Simulation summary

crystal & space group & case & theory & remark & volume [Å³/atom] & measured \\
\hline
beta′-NbRu & - & +2.4% uniaxial strain parallel to [110] & GGA-PBE & - & 16.0 & unstrained NbRu (P4/mmm): volume = 15.21 Å³/atom (diffraction) \\
Zr4Si3Ge & P2/m & - & GGA-PBEsol & - & 17.9 & - \\
TiSiO₄ & P6₃mc & - & SevenNet-0 (machine-learned potential) & - & 20.9 & - \\
NiSe & P4₂/mmc & +3% uniaxial strain parallel to [001] & r²SCAN & - & 18.6 & unstrained NiSe (P63/mmc): volume = 15.55 Å³/atom (diffraction) \\
Ga₃PSb₂ & I4̄m2 & - & MACE-MPA-0 (machine-learned potential) & - & 26.5 & - \\
ordered Hf₀.₅Zr₀.₅ & P3̄m1 & - & optB86b-vdW & - & 22.4 & - \\
CsNbF₆ & R3̄ & - & optB88-vdW & - & 17.6 & volume = 18.22 Å³/atom (diffraction) \\
Pt₃Pd₃Sb₂ & I4̄m2 & - & GGA-PBEsol & - & 16.1 & - \\
BaWSb₂ & I4/mmm & - & GGA-PBEsol & - & 27.6 & - \\
Ta₄Nb₃C₇ & R3m & -2% (0001) biaxial strain & PET-OMat-S (machine-learned potential) & - & 11.1 & - \\
YbZnS₂ & R3̄m & at 4 gigapascals & PET-OMat-S (machine-learned potential) & doubtful: it relaxed to a cell whose proportions differ from the given one's by over 8% & 18.2 & - \\
PtAuSn₂ & P3̄m1 & - & GGA-PBEsol & - & 21.4 & - \\
ordered Si₁.₅Sn₀.₅C & I4̄m2 & - & PET-OMat-S (machine-learned potential) & - & 15.4 & - \\
W3Nb & Pm-3m & - & GGA-PBEsol & - & 16.5 & - \\
GaN & - & +1% (0001) biaxial strain & PET-OMat-S (machine-learned potential) & - & 11.9 & unstrained GaN (P63mc): volume = 11.52 Å³/atom (diffraction) \\
ordered Si₂.₅Ge₀.₅N₄ & Pm & - & PET-MAD-S 1.6 (machine-learned potential) & - & 10.7 & - \\
Li₂CuO₂ & C2/c & - & SevenNet-0 (machine-learned potential) & - & 10.7 & Li2CuO2 (Immm): volume = 9.62 Å³/atom (diffraction) \\
Zr₂Ta₃C₅ & R3̄m & -2.4% (0001) biaxial strain & MACE-MPA-0 (machine-learned potential) & - & 11.5 & - \\
Te & Pm3̄m & - & PW91+SOC & - & 33.1 & Te (P3121): volume = 33.94 Å³/atom (diffraction) \\
MnFeAs & P-62m & - & GGA-PBE & - & 13.1 & volume = 13.38 Å³/atom (diffraction) \\
Ti₂Mo₂CN₃ & P3m1 & -1% uniaxial strain parallel to [0001] & PET-OMat-S (machine-learned potential) & - & 10.0 & - \\
PbTiCO & P3m1 & - & rev-vdW-DF2 & - & 16.3 & - \\
stannite-type Cu₂ZnGeTe₄ & - & +2.4% (001) biaxial strain & DFT-LDA & - & 26.1 & - \\
ScTaGa₂As₂ & F222 & +1.5% (100) biaxial strain & GGA-PBEsol & - & 17.0 & - \\